Computed values

We ran PBEsol on Nb2WCN2 in P-6m2 and found that its lattice constant a is 2.929 Å, its lattice constant c is 8.579 Å, its density is 10.68 g/cm³ and its mean distance to the nearest neighbour is 2.181 Å. As measured, unstrained Sn (white tin, tetragonal, I41/amd) has a = 5.832, c = 3.181 Å. As measured, unstrained Sn (white, tetragonal, I41/amd) has a density of 7.31 g/cm³ (298 K). We ran PBEsol on white tin (Sn) ((001) plane strained biaxially by +2.4%) and found that its lattice constant a is 5.957 Å, its lattice constant c is 3.105 Å, its density is 7.154 g/cm³, its mean distance to the nearest neighbour is 3.078 Å, its shortest distance from Sn to its first shell of neighbours is 3.078 Å and its longest distance from Sn to its first shell of neighbours is 3.105 Å. In experiments on unstrained AgInO2 (R-3m), a = 3.277, c = 18.878 Å (diffraction). When 3R-AgInO2 ((0001) plane strained biaxially by +1%) is calculated with PBEsol, the lattice constant a is 3.307 Å, the lattice constant c is 18.72 Å, the density is 7.153 g/cm³, the mean distance to the nearest neighbour is 2.094 Å, the shortest distance from In to its first shell of neighbours is 2.182 Å and the longest distance from In to its first shell of neighbours is 2.182 Å. Measurements on IrAl (B2, Pm-3m) at ambient pressure find a = 2.985 Å. Measurements on IrAl (Pm-3m) at ambient pressure find a density of 13.709 g/cm³ (X-ray). We ran PBEsol on B2 IrAl in Pm-3m (external pressure of 2 GPa) and found that its lattice constant a is 2.981 Å, its density is 13.73 g/cm³, its mean distance to the nearest neighbour is 2.582 Å, its shortest distance from Al to its first shell of neighbours is 2.582 Å, its longest distance from Al to its first shell of neighbours is 2.582 Å and its change in volume is -0.792 %. Experiment gives Li2Se (Fm-3m) at ambient pressure a density of 2.91 g/cm³. Experiment gives Li2Se (antifluorite, Fm-3m) at ambient pressure a = 6.017 Å. When antifluorite Li2Se (external pressure of 3 GPa) is calculated with PBEsol, the lattice constant a is 5.795 Å, the density is 3.169 g/cm³, the mean distance to the nearest neighbour is 2.509 Å, the shortest distance from Li to its first shell of neighbours is 2.509 Å, the longest distance from Li to its first shell of neighbours is 2.509 Å and the change in volume is -7.062 %. When Ga2AlP2Sb in P3m1 is calculated with PBEsol, the lattice constant a is 4.011 Å, the lattice constant c is 9.845 Å, the density is 4.239 g/cm³ and the mean distance to the nearest neighbour is 2.403 Å. We ran PBEsol on InAl2PAs2 in P3m1 (-2.25% axial strain in the [1-100] direction) and found that its lattice constant a is 3.998 Å, its lattice constant c is 10.01 Å, its density is 4.127 g/cm³, its mean distance to the nearest neighbour is 2.436 Å, its shortest distance from P to its first shell of neighbours is 2.375 Å and its longest distance from P to its first shell of neighbours is 2.440 Å. We ran PBEsol on ordered Ga0.5Al0.5P in P3m1 (external pressure of 8 GPa) and found that its lattice constant a is 3.744 Å, its lattice constant c is 6.177 Å, its density is 3.513 g/cm³, its mean distance to the nearest neighbour is 2.298 Å, its shortest distance from Ga to its first shell of neighbours is 2.298 Å and its longest distance from Ga to its first shell of neighbours is 2.301 Å. As measured, unstrained Na2HgO2 (I4/mmm) has a = 3.42, c = 13.32 Å (diffraction). When Na2HgO2 in I4/mmm ((001) plane strained biaxially by -4.5%) is calculated with PBEsol, the lattice constant a is 3.255 Å, the lattice constant c is 13.49 Å, the density is 6.473 g/cm³, the mean distance to the nearest neighbour is 2.121 Å and the strain normal to the (001) plane is 1.384 %. Experimentally, SiO2 (Cc) has a = 18.49, b = 4.991 Å (single crystal, single-crystal X-ray diffraction, on the paper's own axes) and a density of 2.26 g/cm³ (low tridymite (monoclinic)). When SiO2 in Cc is calculated with r²SCAN, the lattice constant a is 5.077 Å, the lattice constant b is 8.609 Å, the lattice constant c is 8.271 Å, the density is 2.209 g/cm³, the mean distance to the nearest neighbour is 1.608 Å and the β of the conventional cell is 92.04 °. When TiB2 (P6/mmm) is measured, a = 3.032, c = 3.231 Å (hexagonal) and the density is 4.5 g/cm³ (whisker). When AlB2-type TiB2 in P6/mmm is calculated with PBEsol, the lattice constant a is 3.018 Å, the lattice constant c is 3.186 Å, the density is 4.592 g/cm³, the mean distance to the nearest neighbour is 1.948 Å and the mean distance from Ti to its 12 nearest neighbours is 2.361 Å. Measurements on YNiSb (F-43m) at ambient pressure find a = 6.312 Å (diffraction). We ran PBEsol on half-Heusler YNiSb (external pressure of 1.5 GPa) and found that its lattice constant a is 6.241 Å, its density is 7.359 g/cm³, its mean distance to the nearest neighbour is 2.702 Å, its shortest distance from Y to its first shell of neighbours is 2.702 Å, its longest distance from Y to its first shell of neighbours is 2.702 Å and its change in volume is -1.400 %. When ordered Ta0.5Nb0.5N in P-6m2 is calculated with PBEsol, the lattice constant a is 2.929 Å, the lattice constant c is 5.730 Å, the density is 11.77 g/cm³ and the mean distance to the nearest neighbour is 2.213 Å. When B3N2P in I-4m2 is calculated with PBEsol, the lattice constant a is 2.773 Å, the lattice constant c is 11.86 Å, the density is 3.329 g/cm³, the mean distance to the nearest neighbour is 1.670 Å, the shortest distance from N to its first shell of neighbours is 1.630 Å and the longest distance from N to its first shell of neighbours is 1.632 Å. When HfSiC2 in P3m1 (at 2 GPa) is calculated with PBEsol, the lattice constant a is 3.345 Å, the lattice constant c is 5.290 Å, the density is 7.471 g/cm³, the mean distance to the nearest neighbour is 1.938 Å, the shortest distance from C to its first shell of neighbours is 1.846 Å and the longest distance from C to its first shell of neighbours is 2.216 Å. In the lab, CdS (F-43m) shows a = 5.82 Å (zincblende, synthetic) and a density of 4.82 g/cm³ (cubic). We ran PBEsol on zincblende CdS in F-43m and found that its lattice constant a is 5.835 Å, its density is 4.832 g/cm³, its mean distance to the nearest neighbour is 2.526 Å, its shortest distance from S to its first shell of neighbours is 2.526 Å and its longest distance from S to its first shell of neighbours is 2.526 Å. We ran PBEsol on Co2ZrSi2 in I4/mmm (external pressure of 20 GPa) and found that its lattice constant a is 3.600 Å, its lattice constant c is 9.336 Å, its density is 7.281 g/cm³, its mean distance to the nearest neighbour is 2.290 Å, its shortest distance from Co to its first shell of neighbours is 2.166 Å and its longest distance from Co to its first shell of neighbours is 2.166 Å. Measurements on LaH2 (Fm-3m) find a = 5.663 Å (cubic, 0 K) and a density of 5.14 g/cm³ (fcc). We ran PBEsol on fluorite-type LaH2 in Fm-3m and found that its lattice constant a is 5.592 Å, its density is 5.354 g/cm³ and its mean distance to the nearest neighbour is 2.421 Å. Experimentally, LaCuO2 (R-3m) has a = 3.83, c = 17.1 Å (diffraction). When 3R-LaCuO2 is calculated with PBEsol, the lattice constant a is 3.819 Å, the lattice constant c is 16.81 Å, the density is 5.503 g/cm³ and the mean distance to the nearest neighbour is 1.952 Å. Experiment gives PtGa2 (Fm-3m) a = 5.923 Å (cubic). We ran PBEsol on fluorite-type PtGa2 and found that its lattice constant a is 5.920 Å, its density is 10.71 g/cm³ and its mean distance to the nearest neighbour is 2.564 Å. Measurements on BePd (Pm-3m) find a = 2.81 Å (CsCl type) and a density of 8.54 g/cm³ (X-ray density). We ran PBEsol on CsCl-type BePd and found that its lattice constant a is 2.798 Å, its density is 8.755 g/cm³ and its mean distance to the nearest neighbour is 2.423 Å. In the lab, unstrained Hf2Ge (CuAl2 type, I4/mcm) shows a = 6.574, c = 5.361 Å. We ran PBEsol on Hf2Ge in I4/mcm (+1.5% biaxial strain in the (001) plane) and found that its lattice constant a is 6.643 Å, its lattice constant c is 5.213 Å, its density is 12.40 g/cm³, its mean distance to the nearest neighbour is 2.755 Å, its shortest distance from Hf to its first shell of neighbours is 2.830 Å and its longest distance from Hf to its first shell of neighbours is 3.552 Å. In the lab, KLaO2 (R-3m) shows a = 3.7, c = 18.71 Å (diffraction) and a density of 4.68 g/cm³ (α-NaFeO2 type, powder, directly measured, not X-ray density). When KLaO2 in R-3m is calculated with PBEsol, the lattice constant a is 3.690 Å, the lattice constant c is 18.53 Å, the density is 4.789 g/cm³ and the mean distance to the nearest neighbour is 2.543 Å. When unstrained BaAlSiH (P3m1) is measured, a = 4.309 Å (powder). We ran PBEsol on BaAlSiH in P3m1 (-2.4% axial strain in the [0001] direction) and found that its lattice constant a is 4.318 Å, its lattice constant c is 4.960 Å, its density is 4.010 g/cm³, its mean distance to the nearest neighbour is 2.140 Å, its shortest distance from Si to its first shell of neighbours is 2.518 Å and its longest distance from Si to its first shell of neighbours is 2.518 Å.